First-principles data

Compound; Space group; experiment; Theory; r2SCAN band gap with spin-orbit coupling [eV]
La4AuO4I3; Amm2; -; r2SCAN + SOC; 2.74
GeS; P3m1; GeS (orthorhombic, Pnma): band gap 1.8 eV; r2SCAN + SOC; 0.74
GeNb2O6; R3; -; r2SCAN + SOC; 2.26
SrHg2Cl6; C2/m; -; r2SCAN + SOC; 2.60
MgAs2Se4; R-3m; -; r2SCAN + SOC; 0.86
FrAuCl4; C2/c; -; r2SCAN + SOC; 1.95
alpha-Si3N4; P31c; optical gap 5.6 eV (powder, diffuse reflectance edge); r2SCAN + SOC; 5.34
C20H24Mo2N2O8; P-1; -; r2SCAN + SOC; 1.67
C14H14O2; P-1; -; r2SCAN + SOC; 3.99
BiSbTeO6; P-31c; -; r2SCAN + SOC; 1.33
SrCaNF; R3m; -; r2SCAN + SOC; 2.10
Bi2ZnTiO6; I4mm; -; r2SCAN + SOC; 1.71
β-LiAsSe2; -; band gap 1.11 eV (powder); r2SCAN + SOC; 0.88
Bi3BS6; Cmc21; -; r2SCAN + SOC; 1.15
FeRuTe4; P2/m; -; r2SCAN + SOC; 0.39
C7H5N3O; P21/c; -; r2SCAN + SOC; 2.64
HgZnS2; Pmc21; -; r2SCAN + SOC; 0.97
C24H24N2O8; P-1; -; r2SCAN + SOC; 2.54
Hg2SiTe4; I-4; -; r2SCAN + SOC; 0.67
Ca2MgAsP; Cmc21; -; r2SCAN + SOC; 1.65
SrWN3; C2/m; -; r2SCAN + SOC; 1.57
InGa4Sb5; R3m; -; r2SCAN + SOC; 0.00
C6H8AgBF4N4; P-1; -; r2SCAN + SOC; 3.72
RaSrHfSnO6; F-43m; -; r2SCAN + SOC; 4.64